Simulation summary

## rhombohedral PdCoAl4 in R-3m, no. 166, under 10 GPa
rVV10 results
volume: 15.3 A^3/atom

## orthorhombic RbYOTe in Pmm2, no. 25
r²SCAN results
volume: 33.7 A^3/atom

## orthorhombic ordered Ta0.5Nb0.5As0.5P0.5 in Imm2, no. 44
PET-OMat-S (machine-learned potential) results
volume: 16.9 A^3/atom

## tetragonal Th2GaH4 in I4/mcm, no. 140
r²SCAN results
volume: 13.3 A^3/atom

## Ca3SmMn4O12 in Pm
PBE+U results
volume: 11.1 A^3/atom

## trigonal ordered Ge0.25Si0.75 in P3m1, no. 156
GGA-PBEsol results
volume: 20.8 A^3/atom

## rhombohedral ordered In0.5Al0.5P0.5Sb0.5 in R3m, no. 160
PET-OMat-S (machine-learned potential) results
volume: 28.2 A^3/atom

## orthorhombic ordered Cu3Sn0.5Ge0.5 in Pmm2, no. 25, under uniaxial strain of +3% in the [001] direction
GGA-PBE results
volume: 14.0 A^3/atom

## rhombohedral InAlAsBi in R3m, no. 160
SevenNet-l3i5 (machine-learned potential) results
volume: 31.9 A^3/atom

## nickeline (NiAs) in P63/mmc, no. 194, (10-10) in-plane biaxial strain of +1%
GGA-PBEsol results
volume: 14.0 A^3/atom
observed: unstrained NiAs (P63/mmc): volume = 14.07 Å³/atom (diffraction)

## hexagonal LiCdC12 in P6/mmm, no. 191
r²SCAN results
remark: doubtful: it relaxed to a cell whose proportions differ from the given one's by over 8%
volume: 12.2 A^3/atom

## orthorhombic Ge2N2O in Cmc21, no. 36
vdW-DF results
volume: 14.5 A^3/atom
observed: volume = 13.68 Å³/atom (diffraction)

## 1T-PtSe2 in P-3m1, no. 164, (0001) in-plane biaxial strain of +1.5%
PBE+D3(BJ) results
volume: 20.0 A^3/atom
observed: unstrained PtSe2 (P-3m1): volume = 20.18 Å³/atom (diffraction)

## rock-salt GeSe in Fm-3m
GGA-PBE results
volume: 22.7 A^3/atom
observed: GeSe (Pnma): volume = 22.57 Å³/atom (diffraction)

## orthorhombic Pb2TiSnO6 in Pmm2, no. 25, under uniaxial strain of +0.5% in the [100] direction
GGA-PBE results
volume: 13.8 A^3/atom

## Ag3Zn3Sn2 in Pmm2
PET-OMAD-S (machine-learned potential) results
remark: doubtful: it relaxed to a cell whose proportions differ from the given one's by over 8%
volume: 18.0 A^3/atom

## rock-salt TiN in Fm-3m, no. 225
GFN1-xTB (tight binding) results
volume: 9.2 A^3/atom
observed: volume = 9.49 Å³/atom (diffraction)

## α-Ga2O3 in R-3c, no. 167
PET-MAD-S 1.6 (machine-learned potential) results
volume: 9.7 A^3/atom
observed: Ga2O3 (C2/m): volume = 10.44 Å³/atom (273 K, diffraction)

## CuInO2 in R-3m, at 20 GPa
PET-OMAD-S (machine-learned potential) results
volume: 10.2 A^3/atom

## hcp Lu, (0001) in-plane biaxial strain of +2%
PET-OMAD-S (machine-learned potential) results
volume: 27.9 A^3/atom
observed: unstrained Lu (P63/mmc): volume = 29.69 Å³/atom (diffraction)

## rhombohedral NiAl3 in R-3m, no. 166, (0001) in-plane biaxial strain of -1.5%
LDA results
volume: 13.4 A^3/atom

## Ni2GeSi in P21/m, at 8 GPa
GGA-PBE results
volume: 12.4 A^3/atom

## orthorhombic ordered Sn0.5Ge0.25Si0.25S2 in Pmmm, no. 47
GGA-PBE results
volume: 22.1 A^3/atom

## orthorhombic Ca2Ni3O5 in Immm, no. 71
CHGNet 0.3.0 (machine-learned potential) results
volume: 11.7 A^3/atom